GGA-PBE run on lanthanum yttrium oxide (LaYO3) in P3m1, No. 156 finished: lattice parameter a = 3.812 Å, lattice parameter c = 6.047 Å, density = 6.018 g/cm3, nearest-neighbor distance averaged over all atoms = 2.333 Å
GGA-PBE run on lanthanum niobium oxide (LaNbO4) in Cmmm, No. 65 finished: lattice parameter a = 7.261 Å, b-axis lattice constant = 7.472 Å, lattice parameter c = 3.311 Å, density = 5.469 g/cm3, nearest-neighbor distance averaged over all atoms = 2.062 Å; vs lab value: LaNbO4 (monoclinic, C2/c): density 5.906 g/cm³ (powder, X-ray density, XRD unit cell)
GGA-PBEsol run on barium lanthanum tantalum oxide (Ba2LaTaO6) in Pmm2, No. 25, at 4 GPa finished: lattice parameter a = 4.070 Å, b-axis lattice constant = 7.980 Å, lattice parameter c = 5.110 Å, density = 6.910 g/cm3, nearest-neighbor distance averaged over all atoms = 2.121 Å, minimum first-shell distance around La = 2.192 Å
r²SCAN run on Bi4O4TeSe in Cmmm, No. 65, +2% uniaxial strain along [010] finished: lattice parameter a = 5.561 Å, b-axis lattice constant = 12.81 Å, lattice parameter c = 5.561 Å, density = 9.278 g/cm3, nearest-neighbor distance averaged over all atoms = 2.546 Å, minimum first-shell distance around Te = 3.390 Å
r²SCAN run on hafnium zirconium vanadium nitride (HfZrVN3) in P3m1, No. 156, -2.4% biaxial strain in the (0001) plane (remark: doubtful) finished: lattice parameter a = 3.079 Å, lattice parameter c = 7.676 Å, density = 9.553 g/cm3, nearest-neighbor distance averaged over all atoms = 2.160 Å, minimum first-shell distance around Zr = 2.231 Å, longest Zr–neighbour distance in the first coordination sphere = 2.284 Å
GGA-PBEsol run on yttrium aluminum gallium nitride (YAl3Ga2N6) in P3m1, No. 156 finished: lattice parameter a = 3.012 Å, lattice parameter c = 14.73 Å, density = 5.643 g/cm3, nearest-neighbor distance averaged over all atoms = 2.104 Å
GGA-PBE run on strontium ruthenium niobium oxide (Sr2RuNbO6) in P4/mmm, No. 123 finished: lattice parameter a = 4.033 Å, lattice parameter c = 7.974 Å, density = 5.957 g/cm3, nearest-neighbor distance averaged over all atoms = 2.137 Å, minimum first-shell distance around Ru = 2.016 Å, longest Ru–neighbour distance in the first coordination sphere = 2.031 Å
PBE+U run on CsCoO2 in Cmce finished: lattice parameter a = 6.150 Å, b-axis lattice constant = 12.44 Å, lattice parameter c = 8.383 Å; vs lab value: a = 5.994, b = 12.253, c = 8.274 Å (300 K, neutron powder diffraction, on the paper's own axes)